DFT results

* ZrTiO4 [R-3m, #166]: LDA theoretical Eg (direct) 1.800 eV [measured: ZrTiO4 (alloy, Pbcn): band gap 3.65 eV (diffuse reflectance at room temperature)]
* CdF2 [P42/mnm], -2.4% biaxial strain in the (001) plane: GGA-PBE theoretical Eg (direct) 2.835 eV [measured: unstrained CdF2 (Fm-3m): smallest direct gap 8.7 eV]
* BiRbO2 [R-3m, #166]: HSE theoretical Eg (direct) 2.707 eV
* TaCrO4 [Pmn21, #31], ferromagnetic (001) sheets with alternating magnetization: vdW-DF-C09 theoretical Eg (direct) 0.366 eV [measured: TaCrO4 (alloy, P42/mnm): band gap 2.82 eV (UV-vis diffuse reflectance)]